First-principles data

formula, symmetry, system, observed, functional, remark, V/N [Å³ per atom]
GaS, R3m, -, GaS (P63/mmc): volume 21.57 Å³/atom (diffraction), PET-OMat-S+D3(BJ) (machine-learned potential), -, 21.4
Ta3Mo, P4/mmm, -1.5% equibiaxial strain in (001), -, PET-OMAD-S (machine-learned potential), -, 16.8
Cu6S5Se, P3m1, -, -, MACE-MPA-0 (machine-learned potential), -, 18.5
CaTiO2S, P4/mmm, -, -, LDA, -, 14.1
γ-indium monoselenide, -, -, -, PBE+D3(BJ), -, 29.3
ScI3, P-31m, -, -, rev-vdW-DF2, -, 38.1
SbNbC2, P6_3mc, 1 GPa, -, PBE+D3(BJ), -, 17.5
TiO2 (titanium dioxide), Pnma, +3% equibiaxial strain in (010), unstrained TiO2 (P42/mnm): volume 10.41 Å³/atom (diffraction), Buckingham (force field), doubtful: it relaxed to a cell whose proportions differ from the given one's by over 8%, 18.0
Sc4AlGaN6, C2/m, +2.4% equibiaxial strain in (001), -, PET-OMat-S (machine-learned potential), -, 11.2
CoPd, P3m1, +2% equibiaxial strain in (11-20), -, MEAM (force field), -, 13.4
Zr2Ti2CN3, R-3m, +1.5% equibiaxial strain in (0001), -, GGA-PBEsol, -, 11.0
ThOs2B2, Fddd, +1% biaxial strain in the (010) plane, -, r²SCAN, -, 15.4
T′-phase praseodymium cuprate, -, -, volume 13.69 Å³/atom (diffraction), GGA-PBE, -, 13.4
Li4CuAsF3, P6/mmm, 1.5 GPa, -, WC, -, 12.0
Cd3PAs, Cmme, -, -, PET-OMat-S (machine-learned potential), -, 25.9
YOBiS2, P4/nmm, -, -, r2SCAN+D3(BJ), -, 21.2
Au2AgSn, Amm2, +3% [001] uniaxial strain, -, GGA-PBEsol, -, 18.5
brunogeierite (GeFe2O4), -, -, volume 10.63 Å³/atom (diffraction), r²SCAN, -, 10.5
Cu2SSe, P3m1, -1% biaxial strain in the (100) plane, -, SevenNet-l3i5 (machine-learned potential), -, 18.2
PbCd3Se4, R3m, -, -, SevenNet-0 (machine-learned potential), -, 32.1
zinc-blende gallium arsenide, F-43m, -1% [111] uniaxial strain, unstrained GaAs (F-43m): volume 22.59 Å³/atom (diffraction), GFN1-xTB (tight binding), -, 24.0
AlTaS4, Cmmm, -, -, GGA-PBEsol, -, 19.4
Pb2CGe, Cm, -, -, GGA-PBEsol, -, 23.7
WTi3Si4, Pmm2, 2 GPa, -, GGA-PBEsol, -, 14.3